First-principles data

With DFT (PBEsol), we obtain for monoclinic SnZnCu2SSe3 (Cm) (+1% (001) biaxial strain) a longest distance from Sn to its first shell of neighbours of 2.589 Å and a strain normal to the (001) plane of -1.269 %. Measurements on unstrained AgLa3GeS7 (hexagonal, P63) find a band gap of 2.5 eV. Calculations on hexagonal AgLa3GeS7 (P63) (-1% (0001) biaxial strain) with HSE06@PBE yield a theoretical band gap of 3.41 eV. With DFT (PBEsol), we obtain for tetragonal LiInO (P4/mmm) (7.5 GPa) (remark: without LO-TO splitting) a highest zone-center phonon frequency of 391 cm-1. Calculations on Rb2MnV2O7 (P-421m) with PBE+U yield a lattice constant a of 8.827 Å and a lattice constant c of 5.959 Å. With DFT (PBEsol), we obtain for B2 AuMg (Pm-3m) a formation energy of -0.60 eV/atom. With TASK, we obtain for rocksalt MgS (Fm-3m) a mean electron effective mass of 0.40 m_e. With SevenNet-l3i5 (machine-learned potential), we obtain for cubic CeTl3F6 (Fm-3m) (0.5 GPa) a volume of 23.4 Å³/atom. Experiment gives Sn2ZnNa6 (C2/m) a volume of 28.26 Å³/atom (293 K, diffraction). With DFT (PBEsol), we obtain for monoclinic Sn2ZnNa6 (C2/m) a volume of 27.5 Å³/atom. Calculations on rhombohedral Zn3CdS3Se (R3m) with PBEsol+D3(BJ) yield a theoretical smallest direct gap of 1.444 eV. Calculations on tetragonal Cs2Ge2Cl3Br3 (P-4m2) (1 GPa) with DFT (PBE) yield a change in volume of -3.610 %. Calculations on rhombohedral Sn4GeS3Te2 (R3m) (+1% (0001) biaxial strain) with hybrid DFT (HSE06) (remark: doubtful: the step to a band edge, which was taken from another method's bands, may not hold here) yield a theoretical band gap of 0.19 eV. Calculations on tetragonal HfAl2CaO6 (I-42m) with HSE06@PBE yield a theoretical smallest direct gap of 4.988 eV. Calculations on BiSb (P2/c) (+1% biaxial strain in the (001) plane) with DFT (PBEsol) yield a longest distance from Sb to its first shell of neighbours of 3.501 Å and a strain normal to the (001) plane of -0.088 %. In experiments on FeSrO2 (P4/mmm), the ordered moment is 3.6 μB (for Fe, 10 K, neutron powder diffraction). With r²SCAN+rVV10, we obtain for tetragonal FeSrO2 (P4/mmm) a density of states within about 0.2 eV of the Fermi level of 0.287 states/eV per atom, a mean Fermi velocity of 3.075 10⁵ m/s, a spin polarisation near the Fermi level of -62.64 % and a largest spin moment on one atom of 3.383 μB. As measured, unstrained HfO2 (phase not stated) has a band gap of 5.8 eV (approximate value). Calculations on tetragonal HfO2 (P42/nmc) (-3% (110) biaxial strain) with GW (G0W0 from PBE) yield a theoretical band gap of 6.08 eV. Calculations on monoclinic Si5GeN8 (Pm) (+3% (001) biaxial strain) with DFT-LDA yield a mean electron effective mass of 0.50 m_e. Calculations on tetragonal W7Na (P-4m2) (-1.5% (110) biaxial strain) with DFT (PBE) yield a lattice constant a of 5.082 Å, a lattice constant c of 5.064 Å, a density of 16.64 g/cm³, a mean distance to the nearest neighbour of 2.599 Å, a shortest distance from Na to its first shell of neighbours of 2.532 Å and a longest distance from Na to its first shell of neighbours of 3.143 Å. Calculations on tetragonal Al4Co (I4/m) with revPBE yield a density of states within about 0.2 eV of the Fermi level of 0.459 states/eV per atom. With r²SCAN+D3(BJ), we obtain for rhombohedral AlInPSb (R3m) (-1% (0001) biaxial strain) an energy relative to the unstrained cell of 2.396 meV/atom and a mean in-plane stress, positive in tension of -1.406 GPa. With optB88-vdW, we obtain for tetragonal Ni6SbTe2 (I4mm) a volume of 15.7 Å³/atom. Calculations on rhombohedral GeC (R-3m) (4.5 GPa) with GFN1-xTB (tight binding) (remark: doubtful: it relaxed to a cell whose proportions differ from the given one's by over 8%) yield a hole mass (harmonic mean over directions) of 0.863 m_e. Calculations on trigonal NbHf2O6 (P-3m1) ([1-100] axis strained uniaxially by -1.5%) with RPBE yield a density of states within about 0.2 eV of the Fermi level of 0.658 states/eV per atom. Calculations on tetragonal SnSi5 (I-4m2) ([100] axis strained uniaxially by -1.2%) with HSE06@PBE yield a theoretical smallest direct gap of 0.793 eV. In experiments on NiTi (P21/m), the volume is 13.70 Å³/atom (diffraction). Calculations on B33 NiTi (Cmcm) with PET-MAD-S 1.6 (machine-learned potential) yield a volume of 13.6 Å³/atom.